Formula  Space group  System  Theory  Result  measured
Ag<sub>3</sub>AuS<sub>2</sub>  R32, #155  -  r2SCAN meta-GGA  volume 23.8 Å³ per atom  Ag3AuS2 (P4132): volume 19.13 Å³/atom (diffraction)
NbSi  P2<sub>1</sub>3, #198  -  rSCAN  volume 16.0 Å³ per atom  -
SrTiF<sub>6</sub> (strontium hexafluorotitanate)  R-3m, #166  biaxially strained by -2.25% in the (0001) plane  SOGGA  lowest optical phonon at the zone centre (negative if imaginary) -66.95 cm⁻¹; mean electronic relative permittivity 2.736; long-wavelength refractive index (mean over directions) 1.654; birefringence (extraordinary less ordinary index) 0.040  -
ZnV<sub>2</sub>O<sub>6</sub> (zinc metavanadate)  Amm2, #38  biaxially strained by -1% in the (001) plane  r2SCAN meta-GGA  lattice constant a 5.092 Å; lattice constant b 5.326 Å; lattice constant c 9.748 Å; density 3.307 g/cm³; mean distance to the nearest neighbour 1.744 Å; shortest distance from V to its first shell of neighbours 1.572 Å  unstrained ZnV2O6 (C2): density 4350 kg/m³